Calculated properties

SrMnO3 (strontium manganite) [P63/mmc] was studied in PET-OMat-S (machine-learned potential), where its volume per atom equals 13.0 Å^3/atom.
Within SevenNet-0 (machine-learned potential), MgCu2-type ScFe2 is found to have a volume per atom of 14.0 Å^3/atom. Experiment gives ScFe2 (Fd-3m) a volume of 14.53 Å³/atom (diffraction).
Within GFN1-xTB (tight binding), Ga3AlP4 [Amm2] (+2% biaxial strain in the (001) plane) is found to have a volume per atom of 22.6 Å^3/atom.
Within DFT (PBE), MnTe (manganese telluride) [P63/mmc] ((0001) plane strained biaxially by -1.2%) (remark: doubtful: it relaxed to a cell whose proportions differ from the given one's by over 8%) is found to have a volume per atom of 23.9 Å^3/atom. As measured, unstrained MnTe (Fm-3m) has a volume of 26.73 Å³/atom (diffraction).
Within rev-vdW-DF2, MoVP2I2 [P-6m2] (under 1 GPa) is found to have a volume per atom of 23.1 Å^3/atom.
ordered Al0.5Ga0.5Sb [P3m1] was studied in DFT (PBEsol), where its volume per atom equals 29.0 Å^3/atom.
Within DFT (PBE), β-tin Si [I41/amd] is found to have a volume per atom of 15.3 Å^3/atom. In experiments on Si (Fd-3m), the volume is 20.02 Å³/atom (298 K, diffraction).
Within DFT (PBEsol), γ′-TaCo3 (under 5 GPa) is found to have a volume per atom of 11.3 Å^3/atom. As measured, TaCo3 (Pm-3m) at ambient pressure has a volume of 12.36 Å³/atom (diffraction).
MoRu11 [R32] (-0.5% uniaxial strain along [1-100]) was studied in DFT (PBE), where its volume per atom equals 13.9 Å^3/atom.
Al3PAs2 [P3m1] was studied in DFT (PBE), where its volume per atom equals 22.6 Å^3/atom.
Within r2SCAN meta-GGA, Cu3Au-type TaIr3 ((001) plane strained biaxially by +1.5%) is found to have a volume per atom of 15.1 Å^3/atom. In the lab, unstrained TaIr3 (Pm-3m) shows a volume of 14.67 Å³/atom (diffraction).
Se (selenium) [P3121] (-1% axial strain in the [0001] direction) was studied in optB88-vdW, where its volume per atom equals 26.9 Å^3/atom. When unstrained Se (P3221) is measured, the volume is 27.10 Å³/atom (diffraction).
wurtzite-derived zinc silicon nitride (+0.5% axial strain in the [100] direction) was studied in MACE-MPA-0 (machine-learned potential), where its volume per atom equals 10.7 Å^3/atom.
Within DFT (PBE), Pb3N2P2 [Pm] is found to have a volume per atom of 23.5 Å^3/atom.
Within PET-OMAD-S (machine-learned potential), InGaAsSb [R3m] is found to have a volume per atom of 28.4 Å^3/atom.
Within SevenNet-0 (machine-learned potential), SnSi5Ge6 [Pmm2] (+0.75% axial strain in the [010] direction) is found to have a volume per atom of 23.0 Å^3/atom.
Within optB88-vdW, hexagonal PtSn is found to have a volume per atom of 21.6 Å^3/atom. As measured, PtSn (P63/mmc) has a volume of 19.78 Å³/atom (diffraction).
GeHfO3 [Pm-3m] was studied in DFT (PBE), where its volume per atom equals 13.7 Å^3/atom.
Within PET-OMAD-S+D3(BJ) (machine-learned potential), ordered AlP0.75As0.25 [R3m] (-0.5% axial strain in the [11-20] direction) is found to have a volume per atom of 20.5 Å^3/atom.
Within rSCAN, CsCl-type thallium bromide [Pm-3m] is found to have a volume per atom of 31.8 Å^3/atom. As measured, TlBr (Pm-3m) has a volume of 31.52 Å³/atom (diffraction).
TaW2MoS8 [Pmm2] was studied in PBE+D3(BJ), where its volume per atom equals 17.7 Å^3/atom.
Within DFT (PBE), WNbC2 [R-3m] is found to have a volume per atom of 10.9 Å^3/atom.
Within GFN1-xTB (tight binding), CuAu-ordered GaP0.5As0.5 [P-4m2] is found to have a volume per atom of 23.2 Å^3/atom.
HfZr2NbO8 [P-4m2] was studied in PET-OMat-S (machine-learned potential), where its volume per atom equals 11.3 Å^3/atom.